| compound | symmetry | case | measured | theory | remark | result |
|---|---|---|---|---|---|---|
| FeNi$_{3}$ | #166 | (11$\bar{2}$0)-plane biaxial strain: -0.5% | - | PBEsol | - | unit-cell parameter c 24.06 angstrom; density ρ 9.175 g cm⁻³; average nearest-neighbor distance 2.452 angstrom; minimum first-shell coordination distance d$_{min}$ of Fe 2.451 angstrom; maximum first-shell Fe–neighbour separation r$_{max}$ 2.469 angstrom; relative change in the (11$\bar{2}$0) interplanar spacing 0.370 % |
| NbTiBa$_{2}$O$_{6}$ | #123 | - | - | PBEsol | doubtful | unit-cell parameter c 8.040 angstrom |
| W$_{2}$NbGe$_{3}$Si$_{3}$ | #107 | (100)-plane biaxial strain: -1% | - | r2SCAN | - | unit-cell parameter c 24.11 angstrom; density ρ 9.755 g cm⁻³; average nearest-neighbor distance 2.637 angstrom; minimum first-shell coordination distance d$_{min}$ of W 2.635 angstrom; maximum first-shell W–neighbour separation r$_{max}$ 2.725 angstrom; relative change in the (100) interplanar spacing 0.830 % |
| VMoN2 | P-6m2 | +0.5% uniaxial strain along [11-20] | - | PBE | - | unit-cell parameter c 5.470 angstrom; density ρ 7.670 g cm⁻³; average nearest-neighbor distance 2.112 angstrom; minimum first-shell coordination distance d$_{min}$ of N 2.098 angstrom; maximum first-shell N–neighbour separation r$_{max}$ 2.160 angstrom; mean transverse strain ε$_{trans}$ -0.097 % |
| Al$_{2}$InScO$_{6}$ | #146 | (10$\bar{1}$0)-plane biaxial strain: -1% | - | PBEsol | - | unit-cell parameter c 13.12 angstrom; density ρ 5.215 g cm⁻³; average nearest-neighbor distance 1.916 angstrom; minimum first-shell coordination distance d$_{min}$ of O 1.867 angstrom; maximum first-shell O–neighbour separation r$_{max}$ 2.300 angstrom; relative change in the (10$\bar{1}$0) interplanar spacing 0.727 % |
| hcp ruthenium metal | #194 | (10$\bar{1}$0)-plane biaxial strain: -0.8% | unstrained Ru (close-packed hexagonal, P63/mmc): a = 2.706, c = 4.282 Å, density 12.37 g/cm³ (298 K) | PBE | - | unit-cell parameter c 4.256 angstrom; density ρ 12.33 g cm⁻³; average nearest-neighbor distance 2.644 angstrom; minimum first-shell coordination distance d$_{min}$ of Ru 2.644 angstrom; maximum first-shell Ru–neighbour separation r$_{max}$ 2.727 angstrom; relative change in the (10$\bar{1}$0) interplanar spacing 0.539 % |
| YKS$_{2}$ | #166 | +1.5% uniaxial strain parallel to [1$\bar{1}$00] | unstrained YKS2 (α-NaFeO2 type, R-3m): a = 4.022, c = 21.85 Å | PBE | - | unit-cell parameter c 22.02 angstrom; density ρ 3.023 g cm⁻³; average nearest-neighbor distance 2.881 angstrom; minimum first-shell coordination distance d$_{min}$ of K 3.214 angstrom; maximum first-shell K–neighbour separation r$_{max}$ 3.225 angstrom; mean transverse strain ε$_{trans}$ -0.348 % |
| dibarium nitride (Ba$_{2}$N) | #166 | - | a = 4.029, c = 22.425 Å (293 K, diffraction) | r2SCAN+D3(BJ) | - | unit-cell parameter c 22.67 angstrom; density ρ 4.611 g cm⁻³; average nearest-neighbor distance 2.741 angstrom |
| Cu12AlZnBi2 | P-6m2 | -1.6% uniaxial strain along [11-20] | - | PBEsol | - | unit-cell parameter c 8.427 angstrom; density ρ 9.688 g cm⁻³; average nearest-neighbor distance 2.552 angstrom; minimum first-shell coordination distance d$_{min}$ of Al 2.622 angstrom; maximum first-shell Al–neighbour separation r$_{max}$ 2.764 angstrom; mean transverse strain ε$_{trans}$ 0.615 % |
| RbAu5 | P6/mmm | - | a = 5.76, c = 4.448 Å (diffraction) | PBEsol | doubtful | unit-cell parameter c 4.429 angstrom |
| Sr4SSe3 | R-3m | -0.5% uniaxial strain along [11-20] | - | PBE | - | unit-cell parameter c 43.33 angstrom; density ρ 4.242 g cm⁻³; average nearest-neighbor distance 3.107 angstrom; minimum first-shell coordination distance d$_{min}$ of Sr 3.063 angstrom; maximum first-shell Sr–neighbour separation r$_{max}$ 3.139 angstrom; mean transverse strain ε$_{trans}$ 0.129 % |
| HfMoN2 | P-3m1 | +0.8% biaxial strain in the (10-10) plane | - | PBE | - | unit-cell parameter c 5.854 angstrom; density ρ 11.26 g cm⁻³; average nearest-neighbor distance 2.237 angstrom; minimum first-shell coordination distance d$_{min}$ of Mo 2.223 angstrom; maximum first-shell Mo–neighbour separation r$_{max}$ 2.226 angstrom; relative change in the (10$\bar{1}$0) interplanar spacing -0.537 % |
| ordered LiTa$_{0.5}$Nb$_{0.5}$O$_{3}$ | #146 | (10$\bar{1}$0)-plane biaxial strain: +2.25% | - | PBEsol | - | unit-cell parameter c 14.51 angstrom; density ρ 5.577 g cm⁻³; average nearest-neighbor distance 1.948 angstrom; minimum first-shell coordination distance d$_{min}$ of Ta 1.906 angstrom; maximum first-shell Ta–neighbour separation r$_{max}$ 2.111 angstrom; relative change in the (10$\bar{1}$0) interplanar spacing -1.329 % |
| BaSr2Ru3O9 | P4/mmm | -1% biaxial strain in the (100) plane | - | PBEsol | - | unit-cell parameter c 11.71 angstrom; density ρ 6.980 g cm⁻³; average nearest-neighbor distance 2.110 angstrom; minimum first-shell coordination distance d$_{min}$ of Sr 2.707 angstrom; maximum first-shell Sr–neighbour separation r$_{max}$ 2.778 angstrom; relative change in the (100) interplanar spacing 0.911 % |
| ordered InAs$_{0.5}$Sb$_{0.5}$ | #115 | (100)-plane biaxial strain: -0.75% | - | r2SCAN | - | unit-cell parameter c 6.291 angstrom; density ρ 5.616 g cm⁻³; average nearest-neighbor distance 2.705 angstrom; minimum first-shell coordination distance d$_{min}$ of As 2.671 angstrom; maximum first-shell As–neighbour separation r$_{max}$ 2.680 angstrom; relative change in the (100) interplanar spacing 0.562 % |
| LaYAl2O6 | R32 | -3% biaxial strain in the (10-10) plane | - | PBEsol | - | unit-cell parameter c 12.47 angstrom; density ρ 6.255 g cm⁻³; average nearest-neighbor distance 1.960 angstrom; relative change in the (10$\bar{1}$0) interplanar spacing 1.907 % |